Calculated properties

With DFT-PBE, we obtain for RuNbO4 [I-4m2, #119] an average volume per atom of 13 Å3/atom.
With GFN1-xTB (tight binding), we obtain for HfTi3O8 [C222, #21] (+2.4% uniaxial strain parallel to [010]) an average volume per atom of 11 Å3/atom.
With BLYP, we obtain for NiSiC [F-43m] an average volume per atom of 12 Å3/atom.
With rigid-ion Morse (force field), we obtain for Ca2ZrSnO6 [P4/mmm, #123] an average volume per atom of 14 Å3/atom.
With BLYP, we obtain for NbTi3Si2Ge2 [Pmmm, #47] an average volume per atom of 17 Å3/atom.
With rev-vdW-DF2, we obtain for PbSnCSe [P3m1, #156] an average volume per atom of 25 Å3/atom.
With PBE+D3(BJ), we obtain for WZ GaAs (biaxial ε∥ = +3%, (0001) plane) an average volume per atom of 24 Å3/atom. Experimentally, unstrained GaAs (F-43m) has a volume of 22.59 Å³/atom (diffraction).
Calculations on TiSiC2 [P3m1] (-1% biaxial strain in the (0001) plane) with DFT-PBEsol yield an average volume per atom of 11 Å3/atom.